First-principles data

* niobium monoarsenide (I4$_{1}$md, No. 109), at the lattice parameters of NbP: GGA-PBEsol (remark: without LO-TO splitting) highest zone-center phonon frequency 313 cm-1; vs experiment: unstrained NbAs (body-centred tetragonal, non-centrosymmetric (C4v), I41md): highest zone-centre phonon 275 cm⁻¹ (single crystal, 300 K, Raman spectroscopy)
* AlN$_{2}$Sc (R$\bar{3}$m, No. 166), under biaxial strain of +2% in the (11$\bar{2}$0) plane, other dimensions fixed: PET-OMat-S (machine-learned potential) (remark: without LO-TO splitting) highest zone-center phonon frequency 638 cm-1
* Hg$_{2}$SeTe (P3m1, No. 156): Stillinger-Weber (force field) (remark: without LO-TO splitting) highest zone-center phonon frequency 206 cm-1
* CsCl-type AgSc: r²SCAN (remark: without LO-TO splitting) highest zone-center phonon frequency 164 cm-1
* BGaNP (P$\bar{6}$m2, No. 187), +0.5% biaxial strain parallel to (0001): PET-OMat-S+D3(BJ) (machine-learned potential) (remark: without LO-TO splitting) highest zone-center phonon frequency 953 cm-1
* CoNi$_{4}$Si$_{10}$ (R$\bar{3}$m, No. 166): SevenNet-0 (machine-learned potential) (remark: without LO-TO splitting) highest zone-center phonon frequency 353 cm-1
* In3GaSe4 (P3m1), +0.5% uniaxial strain along [0001]: PET-OMAD-S+D3(BJ) (machine-learned potential) (remark: without LO-TO splitting) highest zone-center phonon frequency 261 cm-1
* GeO$_{4}$Sn (Cmmm, No. 65): MACE-MPA-0 (machine-learned potential) (remark: without LO-TO splitting) highest zone-center phonon frequency 733 cm-1
* SiGe (P-3m1), +1.5% biaxial strain in the (0001) plane: GFN1-xTB (tight binding) (remark: without LO-TO splitting) highest zone-center phonon frequency 412 cm-1; vs experiment: Si0.5Ge0.5 (diamond-type random alloy, Fd-3m): highest zone-centre phonon 490 cm⁻¹ (film, 300 K, Raman scattering)
* germanium (P6$_{3}$/mmc, No. 194): PET-OMAD-S (machine-learned potential) (remark: without LO-TO splitting) highest zone-center phonon frequency 104 cm-1; vs experiment: Ge (diamond, Fd-3m): highest zone-centre phonon 300.7 cm⁻¹ (single crystal, 298 K, Raman scattering)
* anatase-type tin(IV) oxide, under biaxial strain of -4.5% in the (100) plane, other dimensions fixed: GGA-PBEsol (remark: without LO-TO splitting) highest zone-center phonon frequency 887 cm-1; vs experiment: unstrained SnO2 (rutile, P42/mnm): highest zone-centre phonon 776 cm⁻¹ (single crystal, B2g, Raman)
* AsBInSb (R3m, No. 160): r²SCAN (remark: without LO-TO splitting) highest zone-center phonon frequency 604 cm-1
* NiSn$_{2}$Zn (P$\bar{3}$m1, No. 164): r²SCAN (remark: without LO-TO splitting) highest zone-center phonon frequency 227 cm-1
* Li3N (P6/mmm): GGA-PBE (remark: without LO-TO splitting) highest zone-center phonon frequency 667 cm-1
* AgMo (Cmmm, No. 65), uniaxially strained by -1.2% along [100]: GGA-PBEsol (remark: without LO-TO splitting) highest zone-center phonon frequency 211 cm-1
* hafnium titanate (I$\bar{4}$m2, No. 119), +2.4% biaxial strain parallel to (001): MACE-MPA-0 (machine-learned potential) (remark: without LO-TO splitting) highest zone-center phonon frequency 552 cm-1